First-principles data

We ran SevenNet-l3i5 (machine-learned potential) on Pt4La (I4/mmm) and found that its E_f is -0.6 eV per atom.

We ran rVV10 on niobium diarsenide (C2/m) (remark: doubtful: it includes the strain energy of another functional's geometry) and found that its E_f is -0.4 eV per atom.

We ran revTPSS on RuBC (P2_1/m) (2/2 SL) (remark: doubtful: it includes the strain energy of another functional's geometry) and found that its E_f is 0.3 eV per atom.

When ordered W0.5Mo0.5Rh (P4/mmm) is calculated with TM (remark: doubtful: it includes the strain energy of another functional's geometry), the E_f is -0.2 eV per atom.

When In2PdNiPt2Y2 (P3m1) (1/1 SL) is calculated with TPSS (remark: doubtful: it includes the strain energy of another functional's geometry), the E_f is -0.8 eV per atom.

In experiments on BaMoO4 (I41/a), the formation enthalpy is -373.8 kcal/mol (298 K). We ran HSE06 on scheelite-type barium molybdate and found that its E_f is -2.6 eV per atom.

When AgAu6In (P-6m2) is calculated with HSE06 (remark: doubtful: it includes the strain energy of another functional's geometry), the E_f is -0.1 eV per atom.

When LuY (P-3m1) (4/4 SL) is calculated with r2SCAN+SOC, the E_f is 0.0 eV per atom.

We ran MACE-MPA-0 (machine-learned potential) on A15 Cr3Rh (Pm-3n) and found that its E_f is 0.1 eV per atom.

We ran LDA on ZrHfCrSe (Amm2) (1 + 1 superlattice) (remark: doubtful: it includes the strain energy of another functional's geometry) and found that its E_f is -0.4 eV per atom.

When Pt3Pd3Ta2Mg4 (Pmma) (2/2 SL) is calculated with PBEsol, the E_f is -0.7 eV per atom.

We ran PET-MAD-S 1.6 (machine-learned potential) on TiRh4Zn2Al (P4/mmm) and found that its E_f is -0.9 eV per atom.

When Ti2PbBaS6 (P4/mmm) (1/1 SL) is calculated with TM (remark: doubtful: it includes the strain energy of another functional's geometry), the E_f is -1.3 eV per atom.

When YMg (Pm-3m) is measured, the formation enthalpy is -25.2 kJ/mol (powder). We ran PBEsol on B2 YMg and found that its E_f is -0.1 eV per atom.

When IrRuLaAsSi (P4mm) (1/1 SL) is calculated with vdW-DF3-opt1 (remark: doubtful: it includes the strain energy of another functional's geometry), the E_f is -0.9 eV per atom.

We ran optB86b-vdW on VCuIn (P4/nmm) (remark: doubtful: it includes the strain energy of another functional's geometry) and found that its E_f is 0.1 eV per atom.

We ran optB88-vdW on NbTiC (P3m1) (1/1 SL) (remark: doubtful: it includes the strain energy of another functional's geometry) and found that its E_f is -0.6 eV per atom.

When Cu2GeSTe2 (Imm2) is calculated with LDA (remark: doubtful: it includes the strain energy of another functional's geometry), the E_f is -0.1 eV per atom.

When Al4RuOs (P2_1/c) (2/2 SL) is calculated with PBEsol, the E_f is -0.5 eV per atom.

When Sr2LiCuP2 (Pmm2) (1 + 1 superlattice) is calculated with rMS-RPBEl, the E_f is -0.8 eV per atom.

When ordered Cu2Sn0.5Ge0.5STe2 (Pmn2_1) (2/2 SL) is calculated with HSE06, the E_f is -0.2 eV per atom.

When Ti2Ru3Bi2 (R3m) is calculated with r2SCAN, the E_f is -0.3 eV per atom.

When NiFeTa3 (Cmme) (2/2 SL) is calculated with PBEsol, the E_f is -0.1 eV per atom.

We ran r2SCAN+rVV10 on HfNbSeSTe2 (P3m1) (1 + 1 superlattice) and found that its E_f is -1.0 eV per atom.